Computed values

According to GGA-PBEsol, the (110) face of cubic BeTe [F-43m, No. 216] (6.0 Å thick film) has a surface energy of 0.55 J m⁻².
According to GGA-PBE, a C-for-P substitution (site 3 of 3) in monoclinic ordered GaP0.5As0.5 [C2, No. 5] (1-in-9 replacement) has a substitutional energy of 2.70 eV.
At the DFT-LDA level, a neutral vacancy on the Zn sublattice (site 1 of 2) in tetragonal MgZn2Te3 [P-4m2, No. 115] (24-site supercell, all Δμ = 0 relative to the elemental phases) (remark: doubtful: it includes the strain energy of another functional's geometry) shows a ΔEf of 2.47 eV.
According to PBE0@PBE, the (100) face of orthorhombic MgSiN2 [Pna2_1, No. 33] (13.3 Å thick film) has a calculated minimum direct band gap of 4.312 eV. As measured, MgSiN2 (Pna21) has a smallest direct gap of 6.35 eV (film, optical transmittance).